DFT results

formula; space group; case; method; remark; result; measured
CsPbBr2Cl; P4/mmm, #123; +1.6% biaxial strain parallel to (100), zero out-of-plane strain; DFT-r2SCAN; -; "mean NN distance 3.178 Å; shortest Cl nearest-neighbour distance 2.875 Å; longest Cl–X distance (X = first-shell neighbor) 2.875 Å"; -
In2Al2P3As; Pm; -; GW (G0W0 from PBE); -; calculated lowest direct bandgap 1.677 eV; -
InAlHf2O6; P4/mmm, #123; -; DFT (LDA); -; near-Fermi-level density of states (DOS, window half-width ≈ 0.2 eV) 0.069 states/eV per atom; -
Pt7Si4; Imm2, #44; under 2 GPa; optB88-vdW; -; near-Fermi-level density of states (DOS, window half-width ≈ 0.4 eV) 0.342 states/eV per atom; -
Ti2WCN2; Imm2, #44; -; DFT-PBEsol; -; E_form -1.2 eV/atom; -
CoCuSi2; Pmn21; -; DFT-PBE; -; E_form -0.2 eV/atom; -
tungsten(IV) sulfide; -; 2D sheet, uniaxial ΔL/L0 = +1.5% along the in-plane direction orthogonal to a shortest lattice vector; DFT-r2SCAN; -; "strain energy 3.124 meV per atom; σ2D (uniaxial, tensile positive) 2.209 N/m"; -
Ba2BiTaO6; R-3, #148; +2.4% (10-10) biaxial strain; HSE06@PBE; doubtful: the cells may differ in a second way, such as a distortion that only some of them made, so their differences needn't come from the stated change; calculated band gap 3.5 eV; Ba2BiTaO6 (R-3): band gap = 3.2 eV (film, 40 nm, optical absorption)
Au2Ge; Fd-3m, #227; -; HSEsol; -; calculated band gap 0.0 eV; -
RuCo2Si6; Immm, #71; -; DFT-PBEsol; -; "unit cell dimension a 3.779 Å; lattice parameter b 5.587 Å; cell length c 11.28 Å; D_calc 5.400 g/cm^3; mean NN distance 2.319 Å; shortest Ru nearest-neighbour distance 2.426 Å"; -
ZrSi3Ge4; Pm, #6; -; DFT-PBE; -; E_form 0.0 eV/atom; -
GeSe; -; sheet; DFT-PBE; -; softest optical mode frequency at q = 0 (negative if unstable) 73.42 cm⁻¹; -
MoReS3Se; P3m1, #156; -; DFT (LDA); -; near-Fermi-level density of states (DOS, window half-width ≈ 0.2 eV) 0.402 states/eV per atom; -
ordered AlP0.5Sb0.5; P-4m2, #115; -; r2SCAN+rVV10; -; calculated band gap 0.9 eV; -
YAlO3; R-3c; -; SevenNet-l3i5 (machine-learned potential); -; average volume per atom 10 Å³ per atom; YAlO3 (P63/mmc): volume = 12.34 Å³/atom (diffraction)
KCuMnS2; I-4m2, #119; -; DFT-PBEsol; -; average volume per atom 20 Å³ per atom; -